With PET-OMat-S+D3(BJ) (machine-learned potential), we obtain for CaI2 [P63mc, No. 186] a volume of 39 Å3/atom.
Calculations on Zr3Ti2Si3 [P63/mcm, No. 193] with PET-OMAD-S (machine-learned potential) yield a volume of 17 Å3/atom.
Calculations on ScCrC2 [P63/mmc, No. 194] with PET-OMat-S (machine-learned potential) yield a volume of 10 Å3/atom.
Experiment gives YNbO4 (C2/c) a volume of 12.22 Å³/atom (diffraction). With AM05, we obtain for YNbO4 [P-4m2, No. 115] a volume of 11 Å3/atom.
In experiments on Zr (Im-3m) at ambient pressure, the volume is 23.72 Å³/atom (diffraction). Calculations on beta-Zr [Im-3m] (at 1.5 GPa) with r2SCAN meta-GGA yield a volume of 23 Å3/atom.
With PET-OMat-S (machine-learned potential), we obtain for Cd2SeTe [P3m1] (+3% biaxial strain in the (0001) plane) a volume of 34 Å3/atom.
With PET-MAD-S 1.6 (machine-learned potential), we obtain for Ti2NbVSi4 [Pmmm, No. 47] (-3% biaxial strain in the (001) plane) a volume of 14 Å3/atom.
Calculations on Ti2CN [Pmm2, No. 25] (+1.6% uniaxial strain along [010]) with DFT (PBEsol) yield a volume of 10 Å3/atom.